Calculations on Ga2NSb (P-4m2) with PBE+D3(BJ) yield a volume of 19 Å³/atom.
Experiment gives unstrained SiO2 (P3221) a volume of 12.55 Å³/atom (diffraction). Calculations on α-quartz silicon dioxide (No. 154) (-0.5% biaxial strain in the (0001) plane) with DFT (PBE) yield a volume of 13 Å³/atom.
Calculations on YAl₄GaN₆ (No. 156) with DFT (PBEsol) yield a hole effective mass (harmonic mean over directions) of 0.853 mₑ.
With HSE06@PBE, we obtain for Al7Te10 (R32) a calculated minimum direct band gap of 2.248 eV.
With GFN1-xTB (tight binding), we obtain for SnSi3 (R3m) (-1.5% uniaxial strain along [0001]) (remark: without LO-TO splitting) a top zone-centre optical mode of 471 1/cm.
Calculations on TaMo3S5Se3 (P3m1) with HSE06 hybrid DFT yield a calculated energy band gap of 0.0 eV.
With DFT-LDA, we obtain for SnWSeTe₃ (No. 156) (at 3 GPa) a volume of 25 Å³/atom.
With GFN1-xTB (tight binding), we obtain for ordered Sn₀.₀₆₂₅Ge₀.₃₁₂₅Si₀.₆₂₅ (No. 1) (-1.2% uniaxial strain along [010]) a calculated minimum direct band gap of 0.271 eV.
Calculations on Cd₃SbAs (No. 67) with PET-MAD-S 1.6 (machine-learned potential) yield a bulk modulus B0 of 45 GPa.
With PBE+U, we obtain for Sc₂MnO₄ (No. 130) a cell parameter a of 7.590 Å and a unit-cell edge length c of 5.705 Å.
With DFT-LDA, we obtain for NbSeTe (No. 164) (remark: doubtful) a N(E) within ~0.4 eV of EF of 0.757 states/eV per atom.
Calculations on HfGeSi2N4O2 (P1) with DFT (PBE) yield a volume of 14 Å³/atom.
Calculations on Na3As-type Rb3As (P63/mmc) (-1% biaxial strain in the (0001) plane) with PBE+D4 yield a volume of 44 Å³/atom.
Calculations on ordered Sc₀.₈In₀.₂N (No. 12) with DFT (PBEsol) yield a calculated energy band gap of 0.7 eV.
Calculations on BaSnZr₂O₆ (No. 123) (on the lattice of SrSnZr2O6) with HSE06@PBE yield a calculated minimum direct band gap of 4.293 eV.
Calculations on ordered Hf₀.₅Zr₀.₅Se₂ (No. 11) (-2% uniaxial strain along [100]) with r2SCAN meta-GGA (remark: doubtful) yield a hole effective mass (harmonic mean over directions) of 0.334 mₑ.
Calculations on NiMn₂SnO₆ (No. 146) (-1.5% biaxial strain in the (0001) plane) with DFT (PBE) yield a maximum site-projected spin moment of 3.810 μB, a strain energy per atom of 4.512 meV per atom and an average in-plane stress (σxx + σyy)/2 (tensile > 0) of -4.181 GPa.
Calculations on ordered Mg₀.₄Zn₀.₆O (No. 8) (-1.2% biaxial strain in the (001) plane) with MACE-MPA-0 (machine-learned potential) yield a strain energy per atom of 1.649 meV per atom and an average in-plane stress (σxx + σyy)/2 (tensile > 0) of -1.797 GPa.
With DFT (PBE), we obtain for Li2PbZrSe4 (Pmm2) a calculated energy band gap of 0.2 eV.
With MACE-MPA-0 (machine-learned potential), we obtain for a freestanding sheet of germanium monoselenide (GeSe) (remark: doubtful: it relaxed to a cell whose proportions differ from the given one's by over 8%) a lowest Γ-point phonon frequency excluding acoustic modes (imaginary reported as negative) of 68.29 1/cm.
Calculations on Zr₄AlSn (No. 187) with DFT (PBEsol) yield a volume of 21 Å³/atom.
Measurements on GdScO3 (Pnma) find a volume of 12.47 Å³/atom (diffraction). Calculations on gadolinium scandate (GdScO₃) (No. 156) with SevenNet-l3i5 (machine-learned potential) yield a volume of 13 Å³/atom.
With HSE06 hybrid DFT, we obtain for wurtzite SiGe (P63mc) (-1.2% uniaxial strain along [11-20]) a calculated minimum direct band gap of 1.089 eV.
As measured, YAl2Ge2 (P-3m1) has a = 4.205, c = 6.699 Å (diffraction). Calculations on YAl₂Ge₂ (No. 164) with DFT (PBEsol) yield a ρ_calc of 4.688 g/cm3, a ⟨dNN⟩ of 2.620 Å, a cell parameter a of 4.243 Å, a unit-cell edge length c of 6.545 Å and an average distance from the Y site to its 6 nearest neighbors of 2.965 Å.
In experiments on LaB6 (Pm-3m), the volume is 10.26 Å³/atom (diffraction). With RPBE+D3, we obtain for lanthanum hexaboride (LaB₆) (No. 221) a volume of 10 Å³/atom.
Calculations on CSi₉ (No. 119) with r2SCAN meta-GGA yield a calculated energy band gap of 0.0 eV.
With DFT (PBE), we obtain for MoSiC2 (P-4m2) (+2% biaxial strain in the (001) plane) a N(E) within ~0.2 eV of EF of 0.674 states/eV per atom, an average electron speed at the Fermi level of 3.870 10⁵ m/s and an average in-plane stress (σxx + σyy)/2 (tensile > 0) of 5.313 GPa.
Calculations on ordered Ta₀.₅Nb₀.₅N (No. 187) (P-6m2 order with 25% unlike pairs) with r2SCAN meta-GGA (remark: doubtful: it includes the strain energy of another functional's geometry) yield a heat of formation of -1.2 eV/atom.
Calculations on ordered Mg₂Sn₀.₅Si₀.₅O₄ (No. 156) (+1% uniaxial strain along [0001]) with DFT (PBEsol) yield a cell parameter a of 6.008 Å, a unit-cell edge length c of 5.075 Å, a ρ_calc of 3.893 g/cm3, a ⟨dNN⟩ of 1.866 Å, a shortest Si–neighbor distance in the first coordination shell of 1.659 Å and a first-shell Si bond distance (max.) of 1.666 Å.
Calculations on ThMn12-type LuTiFe₁₁ (No. 44) with DFT (PBE) yield a heat of formation of -0.1 eV/atom.
With revPBE, we obtain for FeSnF₄ (No. 65) (on the lattice of FeCoF4) a maximum site-projected spin moment of 3.578 μB.
Calculations on titanium (Ti) (No. 191) (+1.6% biaxial strain in the (11-20) plane) with DFT (PBE) yield a N(E) within ~0.2 eV of EF of 1.023 states/eV per atom, a strain energy per atom of 6.156 meV per atom and an average in-plane stress (σxx + σyy)/2 (tensile > 0) of 3.421 GPa.